AuCuNiSe (Pmm2) / r2SCAN+rVV10 / largest atomic moment: 0.95 μB / magnetisation: 0.00 T / size of the spin polarisation at Fermi level: 0.00 %
K2Se2O7 (C2/c), (001) surface / DFT (r2SCAN) / surface energy: 0.2 J/m²
Cr2Te3 (chromium(III) telluride) (P-31c) / DFT (r2SCAN) / largest atomic moment: 3.36 μB / magnetisation: 0.55 T / size of the spin polarisation at Fermi level: 76 % / lead of parallel spins over the best other order: 34 meV per magnetic atom [experiment: ordered moment 2.78 μB (for Cr, the largest of three Cr sites, by neutron scattering, on a single crystal), net moment 0.8 μB/atom (from magnetisation measurements)]
BiTaO4 (bismuth tantalate) (P-1) / DFT (r2SCAN) / volume: 14 Å³ per atom [experiment: BiTaO4 (Pnna): volume 13.72 Å³/atom (diffraction)]
NiAg2F4(1 1 1) slab (Pbam) / DFT (r2SCAN) / surface energy: 0.6 J/m²
NiZnLa2S6 (Pc) / r2SCAN+rVV10 / largest atomic moment: 1.43 μB / magnetisation: 0.03 T / lead of parallel spins over the best other order: -16 meV per magnetic atom
Cs4SiBr3 (I-43m), ion: Br, by: vacancy, directions: 1 / r2SCAN (on a learned potential's structures, which DFT didn't relax again where its forces were small, with any size correction from that potential's own relaxations) (remark: here with no correction for the supercell's size) / migration barrier for Br by vacancies along the easiest path: 0.31 eV
WSi3 (I4/mmm) / DFT (r2SCAN) / energy of formation: -0.1 eV per atom
orthoferrite ytterbium ferrite (Pnma) / DFT (r2SCAN) (remark: the magnetic order is undecided) / net moment: 0.0 μB per atom [experiment: saturation moment per atom 0.009 μB (orthoferrite, in a saturating field, weak ferromagnetic moment of canted antiferromagnet)]
FeYC (P4_2/mmc) / DFT (r2SCAN) / bulk modulus: 118 GPa
TcTiO4 (Pnc2) / DFT (r2SCAN) / net moment: 0.0 μB per atom
IrI2Br2 (P-1) / r2SCAN+rVV10 / calculated least direct gap: 1.41 eV
rhombohedral arsenic(III) iodide / DFT (r2SCAN) / net moment: 0.0 μB per atom
Co15Ni2Pd (P-62m) / DFT (r2SCAN) / calculated band gap: 0.0 eV
Rb3SbTe4(1 0 0) slab (Pnma) / r2SCAN+rVV10 / surface energy: 0.3 J/m²
Ni3GaP3 (Imm2) / r2SCAN+rVV10 / net moment: 0.0 μB per atom
NiMg7O8 (P4/mmm) / r2SCAN+U / volume: 9 Å³ per atom
KP3I4 (P-1) / diffusion Monte Carlo on cohesion (with LDA's fixed nodes, against r2SCAN+rVV10) / correction by diffusion Monte Carlo to the cohesive energy: -0.17 eV per atom
Zn5In2O8 (P21/m) / the learned potential PET-MAD, at its own relaxed structure and not DFT's / volume in a learned potential, at its own relaxed structure: 12.46 Å³ per atom / formation energy in a learned potential, at its own relaxed structures: -1.683 eV per atom / energy above rivals in a learned potential, at its own relaxed structures: 43 meV per atom
AlNbTi2 (Pm) / DFT (r2SCAN) / density: 5.31 g/cm³ / energy above competing phases: 25 meV/atom / cohesive energy: 5.12 eV/atom / states at Fermi level: 0.65 per eV per atom
La3Ni2O7 (La-327) (Cmcm) / hybrid DFT (HSE06) / energy of formation: -2.7 eV per atom
ErOHSe (P2_1/m) / r2SCAN+rVV10 / volume: 16 Å³ per atom
Al4Pt7Y (I4/mmm), compare: mixture / LDA against the same mixture relaxed again / energy in LDA above the mixture of its competing phases: 47 meV per atom
CrMoTi2B8 (R3m) / hybrid DFT (HSE06) / calculated band gap: 0.0 eV
FeCsO2 (Pnma) / hybrid DFT (HSE06) / calculated band gap: 4.8 eV
Cu5O4F (Pma2) / DFT (r2SCAN) / density: 6.04 g/cm³ / energy above competing phases: 39 meV/atom / cohesive energy: 4.03 eV/atom / states at Fermi level: 0.05 per eV per atom
CaTcSiO5 (C2/c), (11-1) surface / DFT (r2SCAN) / surface energy: 1.4 J/m²
SrCoPd (C2/m) / DFT (r2SCAN) / volume: 22 Å³ per atom
VHgO3 (R-3c) / DFT (r2SCAN) / shear modulus: 76 GPa / Young's modulus: 205 GPa
Pd7Pt6Cu19 (Fm-3m) / DFT (r2SCAN) / volume: 13 Å³ per atom
Nb2TiSrN5 (Pm) / DFT (r2SCAN) / volume: 13 Å³ per atom
Hf2GeO2 (P2_1/m) / DFT (r2SCAN) / volume: 15 Å³ per atom